SbFeAl2O6 (R3)
functional: DFT-r2SCAN
net moment: 0.0 μB/atom

tetragonal HfSi5N8 (I-4)
functional: DFT-PBE
density: 4.775 g/cm³
mean distance to the nearest neighbour: 1.768 Å
lattice constant a: 6.712 Å
lattice constant c: 6.654 Å
mean distance from the Hf site to its 4 nearest neighbours: 2.001 Å

monoclinic ordered Hf0.5Zr0.5O2 (Pc), under uniaxial strain of -2.4% in the [001] direction
functional: DFT-HSE06
calculated band gap: 5.6 eV

tetragonal ordered Mg0.5Hg0.5S (P4/mmm)
functional: PET-OMat-S (machine-learned potential)
volume: 20 Å³/atom

SnSeTe (P3m1), +2% biaxial strain in the (0001) plane
functional: PBE+D3(BJ)
volume: 27 Å³/atom

trigonal zinc germanium dinitride (P3m1)
functional: PET-OMat-S (machine-learned potential)
volume: 12 Å³/atom
lab value: ZnGeN2 (Pna21): volume = 11.40 Å³/atom (diffraction)

W2MoCrN4 (P-3m1), -3% uniaxial strain along [0001]
functional: AM05
remark: doubtful: the average over energy may be far from the value at the Fermi level itself, and can even change the other way
density of states within about 0.2 eV of the Fermi level: 0.456 states/eV per atom

hexagonal MoSeTe (P-6m2)
functional: PET-OMat-S+D3(BJ) (machine-learned potential)
bulk modulus: 55 GPa

trigonal ordered Ta0.5Nb0.5N (P3m1)
functional: DFT-PBEsol
volume: 13 Å³/atom

CdBiO2Cl (P21/m), +1% uniaxial strain along [001]
functional: PBE+D3(BJ)
lattice constant a: 6.077 Å
lattice constant b: 4.179 Å
lattice constant c: 7.681 Å
density: 6.745 g/cm³
mean distance to the nearest neighbour: 2.264 Å
shortest distance from Cl to its first shell of neighbours: 2.538 Å
lab value: CdBiO2Cl (P21/m): a = 7.588, b = 4.14, c = 6.059 Å (293 K, powder X-ray diffraction, on the paper's own axes)

orthorhombic Pb2SbNbO6 (Pmm2)
functional: DFT-PBEsol
density: 7.536 g/cm³
mean distance to the nearest neighbour: 2.052 Å
lattice constant a: 3.929 Å
lattice constant b: 7.966 Å
lattice constant c: 5.105 Å
mean distance from the Nb site to its 5 nearest neighbours: 1.946 Å

cubic lead(II) titanate (Pm-3m), in the PbZrO3 lattice
functional: DFT (LDA)
calculated band gap: 1.6 eV

rhombohedral ScZnInO4 (R3m)
functional: mBJ
mean electron mass: 0.40 m_e

rhombohedral ordered In0.5Ga0.5Bi (R3m)
functional: r2SCAN+D3(BJ)
density of states within about 0.2 eV of the Fermi level: 0.105 states/eV per atom

L10 FeNi (P4/mmm), biaxial ε_∥ = -1%, (001) plane
functional: RPBE
calculated band gap: 0.0 eV

hexagonal cobalt monoselenide (P63/mmc), at 4 gigapascals
functional: DFT-r2SCAN
volume: 14 Å³/atom
lab value: CoSe (P63/mmc) at ambient pressure: volume = 15.12 Å³/atom (diffraction)